[DFT-HSE06] Ge2O7Tl2 in C2/m, no. 12: theoretical direct band gap = 2.30 eV, theoretical band gap including spin-orbit coupling = 1.94 eV
[DFT-r2SCAN] B2 RuGa in Pm-3m: cell volume per atom = 13.5 Å3/atom [measured: volume = 13.64 Å³/atom (diffraction)]
[DFT-r2SCAN] Ca7Zn4Ge6 in Cmmm, (010) surface: γ_surf = 0.55 J m⁻²
[DFT-HSE06] B2CaO4 in P21, no. 4: cell volume per atom = 9.0 Å3/atom [measured: B2CaO4 (Pccn): volume = 10.35 Å³/atom (diffraction)]
[DFT-r2SCAN] NdTaO4 in I222: heat of formation = -3.41 eV/atom
[r2SCAN+rVV10] MgBeSi2N4 in Pc: incompressibility = 202 GPa
[DD-r2SCANH with spin-orbit coupling] gallium protactinium selenide (GaPaSe4) in C2/m, no. 12: theoretical Eg = 2.43 eV
[r2SCAN+rVV10] Al3Gd4InO16Ta2 in P21, no. 4 (remark: the magnetic order is undecided): total magnetic moment per atom = 0.00 μB/atom
[DFT-r2SCAN] TiNiAl5 in P4/mmm, interstitial He: change in total magnetization of the cell upon insertion of one He atom = 0.00 μB
[r2SCAN+rVV10] intermetallic Sr2Pd2In(100) surface in C2/c, no. 15: γ_surf = 0.87 J m⁻²
[DFT-HSE06] AsCuO4Zn in R3, no. 146: total magnetic moment per atom = 0.00 μB/atom
[DFT-r2SCAN] intermetallic Hf6Pd7Al16 in Fm-3m, no. 225: heat of formation = -0.75 eV/atom
[DFT-r2SCAN] Ca3ErO16Sc7Th in P21, no. 4 (remark: 4f moments left out): total magnetic moment per atom = 0.00 μB/atom
[DFT-r2SCAN] intermetallic TaWPt2 in P4/mmm, no. 123: total magnetic moment per atom = 0.00 μB/atom
[DFT-r2SCAN] KBaScWO6 in F-43m, (210) surface: γ_surf = 1.25 J m⁻²
[derived from HSE06, and from the study of doping limits (r2SCAN+rVV10, against HSE06's band edges)] Mg10Sb2Te7 in I-4m2, no. 119: Fermi energy range ΔEF between the two doping limits = 1.48 eV
[r2SCAN+rVV10] O12Rb2Sb4Sr in R-3, no. 148: weighted surface energy of the Wulff shape = 0.56 J m⁻², fraction of the Wulff shape covered by the predominant {hkl} family = 52 %, flatness of the equilibrium crystal shape = 2.92, degree of elongation of the equilibrium particle shape = 1, sphericity of the equilibrium crystal shape = 0.77, nanoparticle formation energy (size 5 nm) = -1.871 eV/atom
[r2SCAN+rVV10] silver platinum titanium selenide (Ag2Pt3TiSe6) in P-3m1, no. 164, (0001) surface: γ_surf = 0.54 J m⁻²
[DFT-r2SCAN] titanium oxide (Ti3O) in P-31c, no. 163: cell volume per atom = 13.5 Å3/atom [measured: volume = 13.72 Å³/atom (diffraction)]
[DFT-r2SCAN] cesium barium strontium germanide (CsBaSr2Ge4) in Cmm2, no. 35: crystallographic density Dx = 4.29 g cm⁻³, E_compound − E_competing phases = 80 meV per atom, atomisation energy per atom = 3.27 eV/atom, Fermi-level density of states = 0.16 per eV per atom
[DFT-r2SCAN] barium thallium phosphide (Ba3Tl2P4) in C2/c, no. 15: heat of formation = -0.79 eV/atom
[DFT-r2SCAN] CoPd in P4/nmm, (101) surface: γ_surf = 1.86 J m⁻²
[DFT-r2SCAN] lanthanum gallium oxide (La3GaO) in Pm-3m, no. 221: total magnetic moment per atom = 0.00 μB/atom
[DFT-r2SCAN] Ba3PtZrS6 in Cc: total magnetic moment per atom = 0.00 μB/atom
[DFT-r2SCAN] intermetallic VRh4Cu3 in C2/m, no. 12: crystallographic density Dx = 10.49 g cm⁻³, E_compound − E_competing phases = 71 meV per atom, atomisation energy per atom = 4.91 eV/atom, Fermi-level density of states = 0.87 per eV per atom
[DFT-r2SCAN] TaWCuAl3 in P63mc: rms Fermi velocity = 4.85 10⁵ m/s, plasma frequency along the a axis = 3.27 eV, b-axis plasma frequency = 3.27 eV, ωp,c = 3.20 eV
[evGW0] In4SbP3 in I-42m: theoretical Eg = 0.99 eV
[GW (G₀W₀@r2SCAN)] rubidium magnesium arsenide (RbMgAs) in P4/nmm, no. 129, start: r²SCAN: theoretical Eg = 2.68 eV
[DFT-HSE06] AsGa4Sb3 in P63mc, no. 186: theoretical direct band gap = 0.73 eV, theoretical band gap including spin-orbit coupling = 0.51 eV [measured: GaAs0.25Sb0.75 (alloy, F-43m): band gap = 0.68 eV (polycrystal, 300 K, optical)]
[DFT-r2SCAN] monoclinic double perovskite CaMoO6Sr2(010) surface: γ_surf = 1.07 J m⁻²
[DFT-HSE06] BeMgP4Si2 in Pc, no. 7: theoretical direct band gap = 2.40 eV, crystallographic density Dx = 2.37 g cm⁻³, E_compound − E_competing phases = 44 meV per atom
[DFT-r2SCAN] Ti2W2AlC3 in P63/mmc (remark: the magnetic order is undecided): total magnetic moment per atom = 0.09 μB/atom